rhombohedral Sb (space group R-3m); PBEsol; average volume per atom 30 Å3/atom; vs measured: volume 30.14 Å³/atom (diffraction)
Hf$_3$Mo$_3$C$_2$N$_4$ (space group P$\bar{3}$m1), pressure: 5 GPa; SevenNet-0 (machine-learned potential); average volume per atom 11 Å3/atom
Lu3Ni11C4 (space group P6/mmm); PBE; average volume per atom 11 Å3/atom
Ni$_4$MgSi (space group P$\bar{6}$m2); PBEsol; average volume per atom 11 Å3/atom
PbGe$_4$ (space group I$\bar{4}$m2), (001) biaxial strain, ε = +1.2%; PBEsol; average volume per atom 27 Å3/atom
ordered LiCl$_{0.75}$Br$_{0.25}$ (space group C2/m), (001) biaxial strain, ε = +3%; PBEsol; average volume per atom 18 Å3/atom
Al4InN5 (space group R-3m); MACE-MPA-0 (machine-learned potential); average volume per atom 9 Å3/atom
cubic CsPbF3 (space group Pm-3m); LAK; average volume per atom 23 Å3/atom; vs measured: volume 22.12 Å³/atom (diffraction)
K$_2$PdBr$_4$ (space group P4/mmm); PET-OMAD-S (machine-learned potential); average volume per atom 33 Å3/atom; vs measured: volume 33.79 Å³/atom (diffraction)
HfTi3Se8 (space group P-43m); r2SCAN; average volume per atom 22 Å3/atom
LiCuVO$_4$ (space group Imma), (010) biaxial strain, ε = -1.5%; LDA (remark: doubtful: the cell isn't fully relaxed); average volume per atom 9 Å3/atom; vs measured: unstrained LiCuVO4 (Imma): volume 10.29 Å³/atom (diffraction)
InBNSb (space group R3m); SCAN; average volume per atom 17 Å3/atom
PbSn4Te5 (space group I4/mmm); PET-OMAD-S (machine-learned potential); average volume per atom 31 Å3/atom
Ta$_2$Si$_4$C$_5$ (space group R$\bar{3}$m), pressure: 3 GPa; rVV10; average volume per atom 11 Å3/atom
Sn$_6$O (space group P$\bar{3}$1c); PBE; average volume per atom 25 Å3/atom
rock salt PbTe (space group Fm$\bar{3}$m), (001) biaxial strain, ε = +1%; PBEsol; average volume per atom 34 Å3/atom; vs measured: unstrained PbTe (Fm-3m): volume 33.60 Å³/atom (diffraction)